Within r²SCAN+D3(BJ)-ATM, an antimony-for-selenium substitution (site 1 of 2) in Sn3S4Se2 (space group P3m1) (substituted fraction x = 1/14) is found to have a total spin moment ms of the cell of 1 μ_B and a largest atomic spin magnetic moment of 0.247 μ_B.

The (010) surface of ThZrTiO6 (space group Cm) (7.8 Å film) was studied in hybrid DFT (HSE06), where its calculated bandgap equals 5.1 eV.

Within r²SCAN+rVV10, S substituting for O (next to 1 Mn and 2 Ti) in TiMnO4 (space group P21/c) (1 in 24) is found to have a total spin moment ms of the cell of 0.000 μ_B and a largest atomic spin magnetic moment of 2.583 μ_B.

Within DFT (r2SCAN), a germanium-for-bismuth substitution in Ba2Bi2O2Se3 (space group C2/m) (substituted fraction x = 1/6) is found to have a substitutional energy of 0.9 eV.

BaSrMgZnN (space group Pmmm) was studied in BEEF-vdW, where its calculated bandgap equals 0.0 eV.

distrontium cuprate (Sr2CuO3) (space group Immm) was studied in DFT (r2SCAN), where its unit-cell edge length a equals 3.510 Å, its lattice constant b equals 3.927 Å, its lattice parameter c equals 12.60 Å, its density ρ equals 5.486 g/cc, its mean nearest-neighbor separation equals 2.134 Å and its mean separation ⟨d⟩ between strontium and its 7 closest neighbors equals 2.592 Å. In experiments on it, a = 3.503, b = 3.916, c = 12.716 Å (diffraction, on the paper's own axes).

Within hybrid DFT (HSE06), Ru4Ir5 (space group I4/mmm) (remark: doubtful: it includes the strain energy of another functional's geometry) is found to have a heat of formation of 0.0 eV per atom.

LiTaIrAl (space group F-43m) was studied in r²SCAN+SOC, where its calculated bandgap equals 0.6 eV.

Within DFT (r2SCAN), the AgCu2AuSn2(0 1 0) surface (space group Cmcm) (film thickness 18.9 Å) is found to have a N(E) within ~0.2 eV of EF of 0.316 states/eV per atom.

the Cs2AgCuO4(0 1 0) surface (space group Amm2) (film thickness 13.0 Å) was studied in r²SCAN+rVV10 (remark: doubtful: it includes the strain energy of another functional's geometry), where its surface formation energy equals 0.3 J/m².

Within HISS+SOC, a 2D sheet of Ag2TeI6 (space group P-31m) (4 monolayers) is found to have an IP of 6.5 eV.

Within DFT (r2SCAN), the HT-TiPtGe(0 1 0) surface (film thickness 5.8 Å) is found to have a mean nearest-neighbor separation of 2.507 Å, a slab thickness between the outermost nuclei of 4.451 Å and a shortest nearest-neighbor distance of 2.385 Å.

Within hybrid DFT (HSE06), the Ge2Si2C(1 0 0) surface (space group Imm2) (film thickness 5.4 Å) (remark: doubtful: the cells may differ in a second way, such as a distortion that only some of them made, so their differences needn't come from the stated change) is found to have a work function of 4.8 eV.

Within vdW-DF-cx, neutral rubidium on the silver site in Rb5AgSb2 (space group R-3m) (relative to the pure elements, supercell of 32 atoms) (remark: doubtful: it includes the strain energy of another functional's geometry) is found to have a defect formation enthalpy ΔHf of 0.8 eV.

Within DFT (PBEsol), SrCa3Mg4 (space group P4/mmm) is found to have a heat of formation of -0.1 eV per atom.

As substituting for Ge in stannite Cu2ZnGeS4 (space group I-42m) (1 in 5) was studied in DD-r²SCANH, where its calculated energy gap between occupied and unoccupied states equals 0.789 eV, its total spin moment ms of the cell equals 1 μ_B and its largest atomic spin magnetic moment equals 0.136 μ_B.

Within PBEsol+D3, a gold-for-indium substitution in β-indium monoselenide (space group P63/mmc) (substituted fraction x = 1/16) is found to have a calculated energy gap between occupied and unoccupied states of 0.000 eV.

the Pb2TaRuO6(11-20) surface (space group R-3) (film thickness 8.5 Å) was studied in hybrid DFT (HSE06), where its largest atomic spin magnetic moment equals 0.721 μ_B.

Within HISS, In2MnTeO8 (space group Cmmm) is found to have a magnetic moment of 0.2 μ_B/atom.

Within DFT (PBEsol), a (101) film of MgZr2Au3 (about 12 Å thick ({301} on the underlying tetragonal axes), with Ag for the outermost Au) is found to have a mean nearest-neighbor separation of 2.838 Å, a distance between the outermost atomic planes of 11.09 Å and a minimum distance d_min from a substitution site to any atom in the rest of the slab of 2.896 Å.

Within PET-OMAD-S (machine-learned potential), TlIn7Te4 (space group Cm) is found to have an average volume per atom of 31 Å3/atom.

Within EAM (force field), Co2Pt2Cu (space group Imm2) (remark: without LO-TO splitting) is found to have a highest phonon wavenumber at q = 0 (without LO–TO splitting) of 264 1/cm.

Within r²SCAN+rVV10, a bismuth-for-tellurium substitution in Cu2HgGeS3Te (space group Cm) (substituted fraction x = 1/4) is found to have a calculated energy gap between occupied and unoccupied states of 0.000 eV.

Within WC, GaAlNP (space group P3m1) (remark: doubtful: it includes the strain energy of another functional's geometry) is found to have a heat of formation of -0.5 eV per atom.